1. ordered Mg₀.₈Hg₀.₂S (Cmc2₁): r²SCANh total magnetic moment per atom 0.00 μB per atom
2. NiZr₂Si (P2₁/m): r2SCAN total magnetic moment per atom 0.00 μB per atom
3. Ti₂CaBaO₆(1 1 0) surface (P4/mmm): r2SCAN specific surface energy 1.07 J m-2
4. Ti₂Ge (P6̄2m): r²SCAN, from the Fermi surface ⟨ħω_p⟩ 2.62 eV
5. brownmillerite In₂Sr₂O₅ (Ima2): r2SCAN incompressibility 111 GPa
6. Al₂GaP₃ (P3m1): r²SCAN+rVV10 incompressibility 91 GPa
7. AlInO₃ (P6₃/mmc), temperature: 300, carriers: holes, doping: 19: r2SCAN hole mobility μh at 300 K along the second-highest-mobility axis (AMSET) 10 cm² V⁻¹ s⁻¹, relative contribution of polar optical phonons to hole scattering in the pure crystal at 300 K 96 %, intrinsic hole–polar-phonon scattering rate at 300 K 59.2 per ps, μh (p = 10¹⁹ cm⁻³, 300 K, AMSET) 8 cm² V⁻¹ s⁻¹, p-type conductivity at p = 10¹⁹ cm⁻³ and 300 K (AMSET) 13 S/cm, maximum p-type power factor along the best axis at 300 K from AMSET 16.4 μW/(cm K²)
8. D019 Fe₃Ge (P6₃/mmc): r2SCAN maximum on-site magnetic moment 2.67 Bohr magnetons, magnetic polarization J 1.81 T, Fermi-level spin polarization magnitude 25 %, magnetic energy difference ΔE = E_other − EFM (lowest-energy other order) 66 meV per magnetic atom; vs experimental value: ordered moment 2 μB (hexagonal kagome, Mn3Sn type, for Fe), saturation moment per atom 1.43 μB (Ni3Sn type)
9. ilmenite-type MnMgO₃, start: r²SCAN: DFT (r²SCAN) band gap of the r2SCAN starting point for G0W0 2.50 eV
10. MoVCrO₇ (P1̄): r²SCAN+U total magnetic moment per atom 0.00 μB per atom
11. CdCuAgSiTe₄(1 1 0) surface (I4̄): r2SCAN specific surface energy 0.41 J m-2
12. α-CsSb (P212121): perturbation theory (r²SCAN) electronic contribution to the dielectric constant as entered in AMSET 6.8